DFT results

We ran HSE06@PBE on a sheet of HfSeO and found that its calculated direct band gap is 2.697 eV.
When HfWO5 (space group I4mm, no. 107) is calculated with DFT (PBE) (remark: without LO-TO splitting), the ω_max(Γ) is 1009 1/cm.
When ordered Cs1.5Rb0.5PtCl6 (space group P-4m2, no. 115) is calculated with r2SCAN meta-GGA, the V/N is 29.9 Å3/atom.
When Mg2PdZn (space group P4/mmm, no. 123) is calculated with DFT (PBEsol), the D(E) averaged from about 0.2 eV below to about 0.2 eV above E_F is 0.299 states/eV per atom.
When YTaO4 (space group Cmmm, no. 65) is calculated with SCAN (remark: doubtful), the m_e* is 0.87 m_0.
When ordered Cd0.5Zn3.5NiO5 (space group P3m1, no. 156) is calculated with PBE+U, the magnetic moment per atom is 0.01 Bohr magnetons per atom.
When PdNiSi (space group F-43m, no. 216) is calculated with DFT-LDA, the D(E) averaged from about 0.2 eV below to about 0.2 eV above E_F is 0.561 states/eV per atom and the average band velocity magnitude at E_F is 7.147 10⁵ m/s.
When ordered W0.5Mo0.5O3 (space group P21/m, no. 11) (at 8 gigapascals) is calculated with DFT (PBE), the V/N is 13.6 Å3/atom.
We ran DFT (PBEsol) on PbSnO3 (space group Amm2, no. 38) (+2.25% (010) biaxial strain, out-of-plane dimension fixed) and found that its E(ε) − E(0) is 11.54 meV per atom and its mean in-plane stress (negative in compression) is 6.016 GPa.
We ran PET-OMat-S (machine-learned potential) on ordered GaP0.625As0.25Sb0.125 (space group R3m, no. 160) (remark: without LO-TO splitting) and found that its ω_max(Γ) is 361 1/cm.
When HfVO4 (space group Pmn21, no. 31) is calculated with DFT (PBEsol), the density is 6.599 g/cm^3, the avg. NN distance r_NN is 1.902 Å, the unit cell dimension a is 3.869 Å, the unit-cell parameter b is 3.849 Å, the unit-cell edge length c is 9.917 Å and the shortest interatomic distance involving V is 1.784 Å.
We ran r2SCAN meta-GGA on ordered SnS1.25Te0.75 (space group Cm, no. 8) and found that its calculated VBM–CBM gap is 0.00 eV.
When ordered Hf1.5Zr0.5N (space group Amm2, no. 38) is calculated with DFT (PBE), the D(E) averaged from about 0.2 eV below to about 0.2 eV above E_F is 0.441 states/eV per atom.
When Cd2HfO4 (space group Pbam, no. 55) is calculated with r2SCAN meta-GGA (remark: without LO-TO splitting), the ω_max(Γ) is 656 1/cm.
When HfSiO4 (space group Cmmm, no. 65) (+2.4% (001) biaxial strain) is calculated with DFT (PBE) (remark: without LO-TO splitting), the ω_max(Γ) is 782 1/cm. In experiments on unstrained HfSiO4 (I41/amd), the highest zone-centre phonon is 1022 cm⁻¹ (powder, Raman spectroscopy).
When a two-dimensional structure of AlSe (+1.5% uniaxial strain along the shortest lattice vector) is calculated with r2SCAN meta-GGA, the IP is 5.29 eV.
We ran DFT (PBEsol) on MnCoAl2 (space group P4/mmm, no. 123) (-1.2% (110) biaxial strain) and found that its magnetic moment per atom is 0.37 Bohr magnetons per atom.
We ran PET-OMat-S (machine-learned potential) on BaI2 (space group Pnma) and found that its V/N is 44.4 Å3/atom. Experiment gives it a volume of 42.18 Å³/atom (diffraction).
We ran HSEsol on Sc2Ga2AlN5 (space group I-4m2) and found that its calculated VBM–CBM gap is 3.40 eV.
We ran DFT (PBE) on Ba2TiSnO6 (space group P4/mmm, no. 123) (+2% uniaxial strain parallel to [001]) and found that its mean strain normal to the load axis is -0.490 %.
We ran GW (G0W0@PBEsol) on defect chalcopyrite HgGa2S4 (+1.5% (001) biaxial strain) and found that its calculated direct band gap is 2.606 eV. As measured, unstrained HgGa2S4 (I-4) has a smallest direct gap of 2.84 eV.
We ran r2SCAN meta-GGA on Ru11Ni (space group Pmm2, no. 25) and found that its D(E) averaged from about 0.4 eV below to about 0.4 eV above E_F is 0.877 states/eV per atom.
We ran SevenNet-0 (machine-learned potential) on ordered Hf0.25Zr0.75S2 (space group I-42m, no. 121) and found that its c44 is 7.64 GPa, its ν (Hill average) is 0.424, its isotropic aggregate V_P is 5.438 km s⁻¹, its transverse acoustic velocity v_T in polycrystalline form is 1.978 km s⁻¹ and its θ_D from elastic constants is 243.5 K.
When ordered ScIn0.5Ga0.5Se3 (space group P-6m2, no. 187) is calculated with DFT (PBEsol), the E_f is -0.90 eV per atom.
When Pd2BiAs (space group P-6m2, no. 187) is calculated with PET-OMAD-S (machine-learned potential), the Voigt–Reuss–Hill shear modulus is 11.63 GPa, the isotropic Young's modulus in the Voigt–Reuss–Hill (VRH) scheme is 33.78 GPa, the c11 is 126.4 GPa, the c12 is 112.9 GPa, the c13 is 110.1 GPa and the c33 is 133.5 GPa.
We ran DFT (PBE) on Ti2VS2Se4 (space group P3m1, no. 156) and found that its D(E) averaged from about 0.2 eV below to about 0.2 eV above E_F is 0.341 states/eV per atom, its spin polarization around the Fermi energy is 33.51 % and its largest single-site spin moment (m_max) is 1.384 μ_B.
When NbMo3Te8 (space group Pm) is calculated with r²SCAN+rVV10 (remark: doubtful: it includes the strain energy of another functional's geometry), the E_f is -0.33 eV per atom.
We ran DFT (PBEsol) on ZrSi (space group Cmmm) and found that its V/N is 17.5 Å3/atom. In the lab, ZrSi (Cmcm) shows a volume of 17.49 Å³/atom (diffraction).
We ran DFT (PBE) on Zn2SSe (space group P-4m2) and found that its E − E(R3m ordering) is -2.481 meV per atom.
We ran rev-vdW-DF2 on Ge2Mn2O5 (space group P-3m1, no. 164) and found that its V/N is 11.7 Å3/atom.
We ran PET-MAD-S 1.6 (machine-learned potential) on chalcopyrite CuInTe2 (+1.5% (110) biaxial strain) and found that its V/N is 30.8 Å3/atom. As measured, unstrained CuInTe2 (I-42d) has a volume of 29.33 Å³/atom (diffraction).
When ordered Hf0.8Ti0.2C (space group Immm, no. 71) (+0.8% (100) biaxial strain) is calculated with r2SCAN meta-GGA, the maximum first-shell Hf–neighbour separation r_max is 2.323 Å and the perpendicular strain ε_⊥ along the (100) normal is -0.360 %.